First-principles data

orthorhombic CaGeO3 perovskite | r²SCAN | volume per atom 10.4 Å³/atom [measured: volume = 10.32 Å³/atom (diffraction)]
rock-salt ZrO | r²SCAN | crystallographic density Dx 7.44 g cm⁻³ | crystal binding energy relative to isolated atoms 6.71 eV per atom | density of states at the Fermi energy 0.447 per eV per atom